Simulation summary

Formula & Symmetry & System & Theory & Remark & Atomic volume [A^3/atom] & measured \\
\hline
KAlSTe & No. 25 & - & DFT (PBEsol) & - & 31.5 & - \\
Ta$_{2}$Ga & No. 194 & - & MACE-MPA-0 (machine-learned potential) & - & 17.0 & - \\
Te$_{2}$Se$_{7}$ & No. 1 & at p = 1 GPa & DFT (PBEsol) & - & 24.8 & - \\
A15 V$_{3}$Co & - & (001) plane strained biaxially by -0.8% & DFT (PBEsol) & - & 12.0 & - \\
WSiC$_{2}$ & No. 122 & (001) plane strained biaxially by +2% & DFT (PBEsol) & - & 11.7 & - \\
Sr$_{2}$AuCrO$_{4}$ & No. 123 & - & DFT (PBE) & not the ground state & 15.1 & - \\
Co$_{2}$GeSi & No. 4 & - & DFT (PBEsol) & - & 11.2 & - \\
Ba$_{2}$SrPb$_{3}$O$_{9}$ & No. 65 & - & DFT (PBEsol) & - & 15.5 & - \\
ReMo3S6Se2 & #8 & (100) biaxial strain, ε = -0.75% & PBE+D3(BJ) & - & 17.5 & - \\
W$_{3}$Ti$_{4}$MoSi$_{8}$ & No. 6 & - & MACE-MPA-0 (machine-learned potential) & doubtful: it relaxed to a cell whose proportions differ from the given one's by over 8% & 14.3 & - \\
IrCu$_{7}$ & No. 123 & ε_[110] = +0.75%, uniaxial & DFT (PBEsol) & - & 11.9 & - \\
CsO & P-62m & - & DFT (PBEsol) & - & 24.3 & CsO (Immm): volume 26.11 Å³/atom (diffraction) \\